DFT results

Compound & Symmetry & System & Functional & Ionization potential [eV] & expt. \\
\hline
SnP & P-3m1 & (11-20) surface, 4.2 Å film & BLYP & 4.09 & - \\
(10-10)-oriented wurtzite zinc oxide surface & P6_3mc & 8.5 Å thick layer & HSE06@PBE & 7.35 & ionisation energy = 7.82 eV ((10-10) face) \\
(100)-oriented monoclinic GaAlO3 surface & - & 11.9 Å thick layer & PBE & 7.10 & - \\
(110)-oriented Pb6S3SeTe2 surface & P2/m & 3.8 Å thick layer & LDA & 4.28 & - \\
(100)-oriented SnSiO4 surface & P-42_1m & 6.8 Å thick layer & HSE06+D3(BJ)-ATM & 8.96 & - \\
(100)-oriented RbLiS surface & P4/nmm & 6.5 Å thick layer & PBEsol & 3.96 & - \\
(001)-oriented wolframite-type scandium tantalate surface & - & 10.3 Å thick layer & PBEsol & 6.74 & - \\
tin dioxide & - & (001) surface slab, slab thickness of about 8 Å & PBE0@PBE & 8.27 & - \\